DFT results

| compound | space group | functional | remark | atomic volume [Å^3/atom] | experimental value |
|---|---|---|---|---|---|
| Co$_2$Sb$_2$TeS | P2$_1$ | PBEsol | - | 18.5 | - |
| Pt4Au4MgAg7 | R3m | r2SCAN | - | 16.6 | - |
| MnIrCl$_6$ | C2 | rev-vdW-DF2 | - | 22.3 | - |
| Sc$_4$CSe$_2$S | Cmmm | SG4 | - | 17.4 | - |
| Ru$_2$CuAl$_3$ | P4/mmm | r2SCAN | - | 13.2 | - |
| Cs2NbSeCl5 | I4mm | PBEsol | - | 30.6 | - |
| MoNi4Pd2Zn | P-4m2 | PET-OMat-S (machine-learned potential) | - | 12.8 | - |
| SrAgAl2Si | Imm2 | PBEsol | - | 20.2 | - |
| ScIn$_3$Ga$_4$O$_{12}$ | C2/m | PBEsol | - | 11.4 | - |
| Cd4ZnHgS3Te3 | Cm | PBEsol | - | 28.2 | - |
| Ti$_2$Rh$_2$AsP | P$\bar{4}$m2 | PBEsol | - | 15.9 | - |
| BaSrTi$_2$Sn$_4$O$_{12}$ | I4mm | MACE-MPA-0 (machine-learned potential) | doubtful: it relaxed to a cell whose proportions differ from the given one's by over 8% | 14.2 | - |
| Rb2Au6SnSi | R3m | r2SCAN | - | 25.7 | - |
| Ca$_3$ZnPS$_2$Cl | Immm | PBEsol | - | 21.6 | - |
| TaNi3Al2 | P4/mmm | PBEsol | - | 12.4 | - |
| K2Pd3Te4 | Fmmm | r2SCAN | - | 30.5 | - |
| 1T-HfTe$_2$ | - | rev-vdW-DF2 | - | 29.9 | - |
| Ni4Al | Imma | EAM (force field) | - | 12.1 | - |
| SrCaCuN | Cmcm | HSE06 | - | 21.7 | - |
| Sn2GeBr6 | P-31m | LDA | - | 30.1 | - |
| Zr4Al | I4/m | MACE-MPA-0 (machine-learned potential) | - | 21.3 | - |
| MoRu$_4$Ni$_3$ | Pmm2 | PBEsol | - | 12.6 | - |
| Pt | - | BEEF-vdW | - | 15.9 | volume = 15.09 Å³/atom (diffraction) |
| Hf$_5$TiSi$_4$ | P4/m | PBEsol | - | 17.2 | - |
| Mn$_2$SiGe | P2$_1$ | PET-OMat-S (machine-learned potential) | - | 12.6 | - |
| Sr$_2$NbN$_3$ | C2/c | HSE06 | - | 17.6 | - |
| Ta$_3$NbO$_6$ | P$\bar{1}$ | PBEsol | - | 13.5 | - |
| La$_3$AlO | Pm$\bar{3}$m | MACE-MPA-0 (machine-learned potential) | - | 25.4 | - |
| HgP$_2$ | P4$_3$2$_1$2 | PBEsol | - | 22.5 | - |
| Au$_4$Cu$_3$Ga | Fmmm | PBEsol | - | 14.6 | - |
| Ir$_7$Rh$_2$ | P$\bar{3}$1m | PET-MAD-S 1.6 (machine-learned potential) | - | 14.2 | - |
| ZrNbW$_4$Cr$_2$N$_4$ | I4mm | SevenNet-0 (machine-learned potential) | - | 11.8 | - |